DFT results

ScTi₃Ru₄ (#229) / PBEsol / volume 14.5 Å³/atom
AlB2-type niobium diboride (#191) / r²SCAN+D3(BJ) / volume 9.1 Å³/atom
titanium monosulfide (#187) / PET-OMAD-S (machine-learned potential) / volume 14.3 Å³/atom [experimental value: TiS (R-3m): volume = 14.86 Å³/atom (diffraction)]
iridium / MEAM (force field) / volume 14.2 Å³/atom [experimental value: volume = 14.15 Å³/atom (diffraction)]